{"compound": "Cs2InBiH2", "space_group": "Imm2", "method": "r²SCAN", "volume [Å³/atom]": 32}
{"compound": "SrC4O4", "space_group": "P4/m", "method": "r²SCAN", "volume [Å³/atom]": 13}
{"compound": "Na3PO4", "space_group": "Pnma", "method": "r2SCAN+rVV10", "volume [Å³/atom]": 14}
{"compound": "LiSrH2I", "space_group": "Cmcm", "method": "r²SCAN", "volume [Å³/atom]": 20}
{"compound": "Cs2GeTeSe2", "space_group": "C2/m", "method": "r²SCAN", "volume [Å³/atom]": 41}
{"compound": "BaPb", "space_group": "Cmcm", "method": "r2SCAN+rVV10", "volume [Å³/atom]": 41}
{"compound": "Na2TaN2", "space_group": "P-3m1", "method": "r²SCAN", "volume [Å³/atom]": 15}
{"compound": "cubic Zn(CN)2", "space_group": "P-43m", "method": "HSE", "volume [Å³/atom]": 21}
{"compound": "RbAcHf2O6", "space_group": "Pmn21", "method": "GGA-PBEsol", "volume [Å³/atom]": 14}
{"compound": "BaPdSb3", "space_group": "Pm-3m", "method": "GGA-PBEsol", "volume [Å³/atom]": 30}
{"compound": "LiGaCl4", "space_group": "I-4", "method": "r2SCAN+rVV10", "volume [Å³/atom]": 25}
{"compound": "TlBiTe2", "space_group": "R-3m", "method": "r2SCAN+rVV10", "volume [Å³/atom]": 35}
{"compound": "orthorhombic YCoO3", "method": "r²SCAN", "volume [Å³/atom]": 10}
{"compound": "Ba2Pt2I", "space_group": "P63/mmc", "method": "r2SCAN+rVV10", "volume [Å³/atom]": 33}
{"compound": "rhombohedral PbZrO3", "space_group": "R3m", "method": "r²SCAN", "volume [Å³/atom]": 15, "expt.": "PbZrO3 (Pbam): volume 14.25 Å³/atom (300 K, diffraction)"}
{"compound": "Cs2AgGaF6", "space_group": "P-3m1", "method": "r2SCAN+rVV10", "volume [Å³/atom]": 17}
{"compound": "Th2Si(P2O7)3", "space_group": "P21/m", "system": "non-spin-polarized", "method": "r²SCAN", "volume [Å³/atom]": 14}
{"compound": "BaZnTh2N4", "space_group": "P-3m1", "method": "r2SCAN+rVV10", "volume [Å³/atom]": 19}
{"compound": "ReOsB4", "space_group": "P-6m2", "method": "r²SCAN", "volume [Å³/atom]": 9}
{"compound": "K2ScReO6", "space_group": "Fm-3m", "method": "r²SCAN", "volume [Å³/atom]": 13}
{"compound": "Zr2N2Po", "space_group": "P63/mmc", "method": "r2SCAN+rVV10", "volume [Å³/atom]": 17}
{"compound": "Cs2NbBr6", "space_group": "Fm-3m", "method": "r2SCAN+rVV10", "volume [Å³/atom]": 34}
{"compound": "ZrCu2P2", "space_group": "P-3m1", "method": "r²SCAN", "volume [Å³/atom]": 15}
{"compound": "ThPtSb", "space_group": "P63mc", "method": "r²SCAN", "volume [Å³/atom]": 25}